Ta3As2O10F (space group C2) by r2SCAN+rVV10 -> D_calc 6.52 g/cm^3, decomposition energy (negative if stable) 55 meV atom⁻¹, cohesive energy 6.33 eV atom⁻¹
MnN2 (space group C222) by DFT-r2SCAN -> maximum atomic magnetic moment μ_max 3.47 Bohr magnetons, saturation magnetisation μ_0M_s 0.00 T, energetic preference for ferromagnetism over the lowest-lying alternative ordering -414 meV per magnetic atom
LaNi13 (space group Fm-3c) by r2SCAN+rVV10 -> D_calc 8.69 g/cm^3, decomposition energy (negative if stable) 27 meV atom⁻¹, cohesive energy 4.93 eV atom⁻¹, DOS at the Fermi level 1.36 per eV per atom
Cs2S (space group Pbca) by DFT-r2SCAN -> average volume per atom 42.0 Å3/atom [observed: Cs2S (Pnma): volume 39.93 Å³/atom (diffraction)]
NbAgCs2S4 (space group Fddd) by r2SCAN+rVV10 -> average volume per atom 31.7 Å3/atom [observed: volume 32.21 Å³/atom (diffraction)]
CaPb4Se5 (space group I4/m) by r2SCAN+rVV10 -> net magnetization 0.00 Bohr magnetons per atom
Li2CdSiO4 (space group I-42m) by DFT-r2SCAN -> theoretical energy band gap 3.29 eV
PaCrBa2O6 (space group P4/mbm) by DFT-r2SCAN -> maximum atomic magnetic moment μ_max 2.45 Bohr magnetons, saturation magnetisation μ_0M_s 0.00 T, energetic preference for ferromagnetism over the lowest-lying alternative ordering -62 meV per magnetic atom